Computed values

Compound, Space group, Case, Method, Remark, Result, experiment
B2NP, R3m, -, GFN1-xTB (tight binding), -, hole mass (harmonic mean over directions) 0.321 m_e; shear modulus (Hill average) 170.8 GPa; Young's modulus (Hill average) 404.6 GPa; elastic constant C11 412.3 GPa; elastic constant C12 83.84 GPa, -
ordered GaAs0.5Sb0.5, P3m1, +2% (0001) biaxial strain, PET-OMAD-S (machine-learned potential), -, "energy relative to the unstrained cell 7.341 meV/atom; mean in-plane stress, positive in tension 2.272 GPa", -
LiYTe2, R-3m, -, GGA-PBEsol, -, elastic constant C33 57.24 GPa; elastic constant C44 19.76 GPa; Poisson's ratio (Hill average) 0.247; longitudinal speed of sound in a polycrystal 3.540 km/s; transverse speed of sound in a polycrystal 2.051 km/s; elastic Debye temperature 224.7 K, -
Ag2Ga2Se3Te, P3m1, -, DFT-LDA, doubtful, density of states within about 0.2 eV of the Fermi level 0.229 states/eV per atom, -
Li3VRuO5, P-1, -, PBE+U, -, lattice constant a 5.242 Å; lattice constant b 5.967 Å; lattice constant c 6.587 Å, -
Fe2AlB2, Cmmm, -1.6% (001) biaxial strain, GGA-PBE, -, volume 9 Å³/atom, unstrained Fe2AlB2 (Cmmm): volume = 9.28 Å³/atom (diffraction)
cubic LAO, -, -1.6% uniaxial strain parallel to [111], r2SCAN meta-GGA, -, volume 11 Å³/atom, unstrained LaAlO3 (Pm-3m): volume = 11.08 Å³/atom (diffraction)
TlBiSe2, R-3m, at 1.5 GPa, LAK, -, mean electron mass 0.17 m_e, -